Computed values

With GGA-PBE, we obtain for Hf3TiO8 (Pm-3m) a hole mass (harmonic mean over directions) of 0.670 m_e.
Calculations on tetradymite-type Sb2SeTe2 (+3% (0001) biaxial strain) with PBE+D3(BJ) yield a lowest optical phonon at the zone centre (negative if imaginary) of 48.63 cm⁻¹.
Calculations on zinc-blende Si0.5Ge0.5 (F-43m, No. 216) (uniaxial [111] strain of -1%) with GFN1-xTB (tight binding) (remark: doubtful: the gap is so narrow that the bands may be inverted) yield a hole mass (harmonic mean over directions) of 0.211 m_e.
With DFT-LDA, we obtain for Ga2NAs (Cm, No. 8) (-1% (001) biaxial strain) a theoretical band gap of 0.00 eV.
With GFN1-xTB (tight binding), we obtain for Ga2Al2AsP3 (Fmm2, No. 42) (uniaxial [010] strain of +2%) an energy relative to the unstrained cell of 2.420 meV/atom and a uniaxial stress, positive in tension of 1.740 GPa.
With GFN1-xTB (tight binding), we obtain for 3R graphite (carbon) (initial structure: R-3m, variant 1) a bulk modulus of 181 GPa. As measured, C (diamond, Fd-3m) has a bulk modulus of 442 GPa (ultrasonic measurement).
With GGA-PBE, we obtain for CdGeS2 (I4/mcm, No. 140) (+2.4% (001) biaxial strain) (remark: doubtful: it includes the strain energy of another functional's geometry) an energy relative to the unstrained cell of -8.337 meV/atom.
Calculations on nickel (Ni) (I4/mmm, No. 139) with AM05 yield a magnetic moment of 0.60 μB/atom. When Ni (fcc, Fm-3m) is measured, the saturation moment per atom is 0.61 μB (0 K).
Calculations on Cu2InAlO4 (C2/m, No. 12) (+1% (001) biaxial strain) with r²SCAN yield an electron effective mass of 0.53 m_e.
Calculations on LaGa2 (P6/mmm, No. 191) (-0.75% (0001) biaxial strain) with GGA-PBEsol yield a theoretical band gap of 0.00 eV. Experimentally, unstrained LaGa2 (P6/mmm) has a band gap of 0 eV (a metal, no gap).
With MACE-MPA-0 (machine-learned potential), we obtain for SrSm (R-3m, No. 166) a bulk modulus of 21 GPa.
With r²SCAN, we obtain for sellaite (magnesium fluoride) (same cell size and shape as FeF2) a theoretical smallest direct gap of 7.361 eV. In the lab, unstrained MgF2 (P42/mnm) shows a band gap of 12.0 eV.
With HSE06@PBE, we obtain for ordered SnS1.25Se0.75 (Cm, No. 8) (Cm ordering, 33% unlike pairs) a theoretical smallest direct gap of 1.266 eV. Measurements on SnS1.25Se0.75 (alloy, P-3m1) find an optical gap of 1.71 eV (300 K, piezoreflectance).
Calculations on AuCu2Ti (F-43m, No. 216) with r2SCAN+rVV10 yield a density of states within about 0.2 eV of the Fermi level of 0.793 states/eV per atom and a mean Fermi velocity of 3.377 10⁵ m/s.
With GGA-PBE, we obtain for B1 vanadium carbide a bulk modulus of 309 GPa.
With revPBE, we obtain for a nanosheet of SnPtSe4 (in-plane strain: +0.5%, biaxial) an ionization potential of 5.37 eV.